Calculated properties

According to PET-OMAD-S (machine-learned potential), tetragonal CaGaAlS4 (P4/nbm) (remark: without LO-TO splitting) has a highest-frequency Γ mode without LO–TO splitting of 480 1/cm.
According to SevenNet-0 (machine-learned potential), rhombohedral BaCrF6 (R-3) (remark: without LO-TO splitting) has a highest-frequency Γ mode without LO–TO splitting of 545 1/cm.
At the DFT (PBEsol) level, monoclinic Ag2B2TeS2Se (C2) (+3.6% (001) biaxial strain, out-of-plane dimension fixed) (remark: without LO-TO splitting) shows a highest-frequency Γ mode without LO–TO splitting of 619 1/cm.
According to rVV10, trigonal Li2Al2SeTe3 (P3m1) (fixed In2Al2SeTe3 cell) (remark: without LO-TO splitting) has a highest-frequency Γ mode without LO–TO splitting of 344 1/cm.
At the PET-OMat-S (machine-learned potential) level, orthorhombic CaYAu2Ga4 (Amm2) (remark: without LO-TO splitting) shows a highest-frequency Γ mode without LO–TO splitting of 202 1/cm.
At the SOGGA level, tetragonal TiZn2Si (P4/mmm) (biaxially strained by -2% in the (001) plane) (remark: without LO-TO splitting) shows a highest-frequency Γ mode without LO–TO splitting of 384 1/cm.
At the DFT (PBEsol) level, MnP-type PtGe (Pnma) (biaxially strained by +1.5% in the (001) plane) (remark: without LO-TO splitting) shows a highest-frequency Γ mode without LO–TO splitting of 245 1/cm.
At the r2SCAN+rVV10 level, monoclinic Ni2InF8 (C2/m) (remark: not the ground state; without LO-TO splitting) shows a highest-frequency Γ mode without LO–TO splitting of 617 1/cm.
At the r2SCAN meta-GGA level, HfTiGe2C4 (P3m1) (on the lattice of HfTiSi2C4) (remark: without LO-TO splitting) shows a highest-frequency Γ mode without LO–TO splitting of 823 1/cm.
At the r2SCAN meta-GGA level, tetragonal ScAlN2 (P-4m2) (remark: without LO-TO splitting) shows a highest-frequency Γ mode without LO–TO splitting of 669 1/cm.
According to HSE06 hybrid DFT, tetragonal Ta4NiAl (I422) (remark: without LO-TO splitting) has a highest-frequency Γ mode without LO–TO splitting of 422 1/cm.
According to HSE06 hybrid DFT, Pt5Cd (P4/mmm) (remark: without LO-TO splitting) has a highest-frequency Γ mode without LO–TO splitting of 188 1/cm.
According to MACE-MPA-0 (machine-learned potential), tetragonal CaAuCuSi2 (I-4m2) (remark: without LO-TO splitting) has a highest-frequency Γ mode without LO–TO splitting of 408 1/cm.
At the DFT (PBEsol) level, cubic SnS2 (Fd-3m) (remark: without LO-TO splitting) shows a highest-frequency Γ mode without LO–TO splitting of 315 1/cm. In experiments on SnS2 (P-3m1), the highest zone-centre phonon is 339 cm⁻¹ (single crystal, room-temperature far-infrared reflectivity).
At the DFT (PBEsol) level, monoclinic Bi2Ge2O7 (C2/m) (P = 12 GPa) (remark: without LO-TO splitting) shows a highest-frequency Γ mode without LO–TO splitting of 850 1/cm.
At the GFN1-xTB (tight binding) level, monoclinic Sn3SiGe4 (Cm) (+3% [001] uniaxial strain) (remark: without LO-TO splitting) shows a highest-frequency Γ mode without LO–TO splitting of 303 1/cm.
At the MACE-MPA-0 (machine-learned potential) level, orthorhombic CaS2 (Immm) (remark: without LO-TO splitting) shows a highest-frequency Γ mode without LO–TO splitting of 445 1/cm.
According to DFT (PBEsol), cubic HfV2 (fixed TaV2 cell) (remark: without LO-TO splitting) has a highest-frequency Γ mode without LO–TO splitting of 316 1/cm.
At the optPBE-vdW level, cubic VW (Fd-3m) (remark: without LO-TO splitting) shows a highest-frequency Γ mode without LO–TO splitting of 279 1/cm.
At the r2SCAN meta-GGA level, rhombohedral InAlPSb (R3m) (+1.2% [1-100] uniaxial strain) (remark: without LO-TO splitting) shows a highest-frequency Γ mode without LO–TO splitting of 425 1/cm.
At the HSE06 hybrid DFT level, tetragonal TiMnRu2 (P4/mmm) (remark: without LO-TO splitting) shows a highest-frequency Γ mode without LO–TO splitting of 287 1/cm.
At the HSE06 hybrid DFT level, orthorhombic SrCaRh4Sn4 (Cmmm) (+3% [001] uniaxial strain) (remark: without LO-TO splitting) shows a highest-frequency Γ mode without LO–TO splitting of 228 1/cm.
At the r2SCAN meta-GGA level, cubic MgSnF6 (Fm-3m) (P = 4 GPa) (remark: without LO-TO splitting) shows a highest-frequency Γ mode without LO–TO splitting of 702 1/cm.
At the SevenNet-l3i5+D3(BJ) (machine-learned potential) level, monoclinic InSbF6 (C2/m) (remark: without LO-TO splitting) shows a highest-frequency Γ mode without LO–TO splitting of 514 1/cm.
According to DFT (PBEsol), monoclinic LaSeO3H (P21/m) (fixed LaSeO3F cell) (remark: without LO-TO splitting) has a highest-frequency Γ mode without LO–TO splitting of 1094 1/cm.
According to PET-OMAD-S (machine-learned potential), tetragonal ScTiCu (P4/nmm) (remark: without LO-TO splitting) has a highest-frequency Γ mode without LO–TO splitting of 288 1/cm.
According to r2SCAN meta-GGA, monoclinic Sr2HgO2Cl2 (C2/m) (remark: without LO-TO splitting) has a highest-frequency Γ mode without LO–TO splitting of 611 1/cm.
At the PET-OMat-S (machine-learned potential) level, cubic TiPtNiAl (F-43m) (remark: without LO-TO splitting) shows a highest-frequency Γ mode without LO–TO splitting of 287 1/cm.
At the r2SCAN meta-GGA level, BaSrCrTaO6 (F-43m) (at 4 GPa) (remark: not the ground state; without LO-TO splitting) shows a highest-frequency Γ mode without LO–TO splitting of 851 1/cm.
At the DFT (PBEsol) level, tetragonal ScPtCu (I4mm) (remark: without LO-TO splitting) shows a highest-frequency Γ mode without LO–TO splitting of 260 1/cm.
At the r2SCAN meta-GGA level, tetragonal Pb4CdS3Se2 (I4mm) (biaxially strained by +1.5% in the (110) plane) (remark: without LO-TO splitting) shows a highest-frequency Γ mode without LO–TO splitting of 219 1/cm.
At the r2SCAN meta-GGA level, B20-type MnGe (remark: without LO-TO splitting) shows a highest-frequency Γ mode without LO–TO splitting of 285 1/cm.